Task: estimate the r2SCAN result for Ta2Mo3 in I4/mmm, #139.
Answer: theoretical density 13.13 g/cc, formation energy with respect to competing phases -4 meV/atom, cohesive energy Ec 6.76 eV per atom and DOS(EF) 0.55 per eV per atom

Q: What does r2SCAN give for Fe6Ga2N in P4/mmm, #123?
A: The theoretical density is 7.80 g/cc, the formation energy with respect to competing phases is 99 meV/atom, the cohesive energy Ec is 4.38 eV per atom and the DOS(EF) is 0.33 per eV per atom.

Q: What does r2SCAN give for a CrB-type scandium monosilicide(101) slab?
A: The WF is 4.06 eV.

When CrTaO4 (alloy, P42/mnm) is measured, the band gap is 2.82 eV (UV-vis diffuse reflectance).
Task: estimate the HSE06 result for chromium(III) tantalate in I41md, #109.
Answer: computed band-gap energy 4.01 eV

Q: What does r2SCAN+rVV10 give for a tellurium(II) bromide(010) slab in P1, #1 (remark: may be polar)?
A: The γ_surf is 0.18 J/m2.

Q: What does r2SCAN give for MgTi4Co5 in R-3m?
A: The magnetic moment per atom is 0.30 μ_B/atom.

Task: estimate the r2SCAN+rVV10 result for AcBi3S6 in P21/m, #11.
Answer: volume per atom 26.6 A^3/atom

Measurements on Sc2(SeO3)3 (P63/m) find a volume of 15.68 Å³/atom (diffraction).
Task: estimate the r2SCAN result for scandium(III) selenite in P63/m, #176.
Answer: volume per atom 15.9 A^3/atom

Q: What does r2SCAN give for a Fe7Ni5(201) slab in Cmmm, #65?
A: The γ_surf is 2.21 J/m2.

Task: estimate the r2SCAN result for scandium tellurate in P321, #150.
Answer: E_form -2.70 eV per atom

Task: estimate the r2SCAN result for MgMnGe in P-62m.
Answer: E_form -0.24 eV per atom

Task: estimate the AFQMC on cohesion (with the RPA's size correction) result for BaZrN2 in P4/nmm, #129.
Answer: AFQMC cohesive energy 5.87 eV per atom and proportion of the cohesion energy arising from correlation effects 43 %

Task: estimate the HSE06 result for Li5TlCl8 in Cmmm.
Answer: computed band-gap energy 3.65 eV

Task: estimate the HSE06 result for NaPbF3 in R3c, #161.
Answer: computed Eg^dir 5.78 eV

Task: estimate the HSE06 result for RbBS3 in P21/c, #14.
Answer: computed band-gap energy 3.47 eV

Q: What does r2SCAN give for EuZnSi in P63/mmc, #194?
A: The maximum local magnetic moment is 6.80 μB, the net magnetization is 1.24 T, the Fermi-level spin polarization magnitude is 93 % and the energy advantage of parallel spin alignment over the best alternative arrangement is 37 meV per magnetic atom.